Calculated properties

r2SCAN meta-GGA run on Ga3Ir in P4_2/mnm, no. 136 finished: mean atomic volume = 17.6 Å³ per atom
rev-vdW-DF2 run on NbWSe2Te2 in P3m1, no. 156, +1.6% biaxial strain in the (0001) plane (remark: doubtful) finished: density of states N(E) averaged over approximately E_F ± 0.4 eV = 0.476 states/eV per atom
HSE06@PBE run on SnSiO4 in P2_1, no. 4 finished: calculated band gap = 4.94 eV
PET-MAD-S 1.6 (machine-learned potential) run on Cd4Be3SeTe6 in Cm, no. 8 finished: frequency of the lowest Γ-point optical mode (negative values denote imaginary frequencies) = 28.53 cm-1
GGA-PBE run on SnInNi6 in P4/mmm, no. 123 (remark: doubtful) finished: density of states N(E) averaged over approximately E_F ± 0.2 eV = 0.917 states/eV per atom
r2SCAN meta-GGA run on SiGeO4 in I4_1md, no. 109, -1% uniaxial strain along [001] finished: strain energy = 1.520 meV/atom, axial stress under uniaxial loading (tensile positive) = -5.741 GPa
DFT-LDA run on Zn4SSe3 in Cm, no. 8 finished: formation energy per atom = -0.74 eV/atom
SevenNet-l3i5 (machine-learned potential) run on D022 Al3Zr finished: mean atomic volume = 17.7 Å³ per atom
PET-OMat-S (machine-learned potential) run on Li6Hf2O7 in C2/c, -3% biaxial strain in the (001) plane finished: mean atomic volume = 9.9 Å³ per atom
HSE06 hybrid DFT run on ZrHf3S8 in P-4m2, no. 115, on the lattice of Hf3TiS8 finished: calculated band gap = 1.49 eV
GGA-PBE run on WMn3O8 in C2/m finished: total magnetic moment per atom = 0.38 Bohr magnetons per atom
HSE06@PBE run on GaAlO3 in Cm, +0.75% biaxial strain in the (001) plane finished: calculated E_g^dir = 5.061 eV [experimental value: GaAlO3 (alloy, R-3c): band gap = 6.45 eV (film, XPS energy-loss onset)]
DFT-LDA run on WNb in Pm-3m finished: density of states N(E) averaged over approximately E_F ± 0.2 eV = 0.528 states/eV per atom, average Fermi velocity = 8.960 10⁵ m/s
GGA-PBE run on Zn2STe in R3m, no. 160, +1.6% biaxial strain in the (0001) plane finished: calculated E_g^dir = 0.414 eV
MACE-MPA-0 (machine-learned potential) run on rock-salt LaN in Fm-3m, -2.4% uniaxial strain along [001] finished: strain energy = 5.131 meV/atom, axial stress under uniaxial loading (tensile positive) = -3.829 GPa
Stillinger-Weber (force field) run on Zn5Cd3S8 in P3m1, no. 156 finished: mean atomic volume = 21.5 Å³ per atom
GFN1-xTB (tight binding) run on SnGe7C4 in Cm, no. 8 finished: density of states N(E) averaged over approximately E_F ± 0.4 eV = 0.160 states/eV per atom
HSE06 hybrid DFT run on Al2SeS in P6_3mc, no. 186 finished: calculated band gap = 1.93 eV
MACE-MPA-0 (machine-learned potential) run on Al6Co5Pd in C2/m, no. 12 finished: frequency of the lowest Γ-point optical mode (negative values denote imaginary frequencies) = 118.8 cm-1
GGA-PBE run on CdMgTe2 in P-4m2, no. 115, -1.6% uniaxial strain along [001] (remark: without LO-TO splitting) finished: highest phonon wavenumber at q = 0 (without LO–TO splitting) = 245 cm-1
PET-OMat-S (machine-learned potential) run on A15 V3Ge in Pm-3n, no. 223 finished: formation energy per atom = -0.33 eV/atom [experimental value: formation enthalpy = -141.2 kJ/mol (cubic, 298 K)]
rev-vdW-DF2 run on WTe2 in Pmn21 finished: density of states N(E) averaged over approximately E_F ± 0.4 eV = 0.277 states/eV per atom
PBE+SOC run on ZrSi2 in I4/mmm, no. 139 finished: mean atomic volume = 16.5 Å³ per atom [experimental value: ZrSi2 (Cmcm): volume = 16.71 Å³/atom (diffraction)]
PET-OMat-S (machine-learned potential) run on NbTaN2 in Pm, no. 6, -1% uniaxial strain along [100] finished: mean atomic volume = 11.6 Å³ per atom